Calculated properties

[DFT-HSE06] orthorhombic La₁₆Ga₁₆O₄₇S [Imm2, orthorhombic]: computed energy gap = 4.67 eV
[DD-RSH-CAM with spin-orbit coupling] cinnabar (HgS) [P3221]: computed energy gap = 2.37 eV; vs measured: band gap 2.0 eV (α (cinnabar, hexagonal))
[G0W0 with spin-orbit coupling] KAg2PS4 [I-42m]: computed energy gap = 2.48 eV; vs measured: optical gap 2.92 eV (at an unstated temperature, from a Tauc plot)
[QSGW] wurtzite ZnO [P63mc]: computed energy gap = 4.57 eV; vs measured: band gap 3.3 eV (hexagonal)
[DFT-r2SCAN] monoclinic Ba₂GaGeN [P2₁/m, monoclinic]: computed energy gap = 0.12 eV
[r²SCAN+rVV10] hexagonal BaMo₆Te₃S₃ [P6̄, hexagonal]: computed energy gap = 0.00 eV
[DFT-r2SCAN] hexagonal LuRhSn [P6̄2m, hexagonal]: computed energy gap = 0.00 eV
[DFT-HSE06] hexagonal NaNbO₂ [P6₃/mmc, hexagonal]: computed energy gap = 2.27 eV